Simulation summary

crystal	symmetry	method	energy of formation [eV per atom]	experiment
tetragonal ZnCoNb4	P4/mcc	DFT (PBEsol)	-0.07	-
hexagonal Ag2Sr	P6/mmm	r2SCAN+rVV10	-0.24	-
La3MgGa3Si2O14	P321	DFT (PBEsol)	-2.80	-
tetragonal Be2ZrAs	P4/nmm	DFT (r2SCAN)	-0.09	-
HfTi2N3	P-3m1	DFT (r2SCAN)	-1.90	-
monoclinic PdNdKO3	C2/m	DFT (r2SCAN)	-2.16	-
orthorhombic MgPbF4	Cmc2_1	DFT (r2SCAN)	-3.19	-
Mn4Se3S	Pmm2	r2SCAN+rVV10	-0.96	-
trigonal Pt2TlS3	P-3m1	r2SCAN+rVV10	-0.53	-
SrLaN3	P4/mmm	DFT (r2SCAN)	-0.89	-
trigonal Be2CaSb2	P-3m1	DFT (r2SCAN)	-0.40	-
rhombohedral AuLaO2	R-3m	DFT (r2SCAN)	-2.37	-
tetragonal RhZr2H2	I4/mmm	DFT (r2SCAN)	-0.67	-
tetragonal GaInLa6	P4/mmm	DFT (PBEsol)	-0.30	-
tetragonal ZnLa2O4	I4/mmm	r2SCAN+rVV10	-3.09	-
monoclinic WDyN2	C2/m	DFT (r2SCAN)	-1.29	-
BeP2O6	C2/m	r2SCAN+rVV10	-2.50	-
Ca4BiBr5	P2/m	r2SCAN+rVV10	-1.96	-
Ba2ZnH2	I4/mmm	r2SCAN+rVV10	-0.38	-
MgF2	P-31m	DFT (r2SCAN)	-3.79	MgF2 (P42/mnm): formation enthalpy = -1120 kJ/mol (298 K, thermochemical tables)
hexagonal GaCuMg	P6_3/mmc	DFT (PBEsol)	-0.17	-
tetragonal BaSiP2	I-42d	r2SCAN+rVV10	-0.86	-
κ-AlCo3C	-	DFT (r2SCAN)	-0.10	-
rhombohedral Tb2GeTe	R-3m	r2SCAN+rVV10	-1.44	-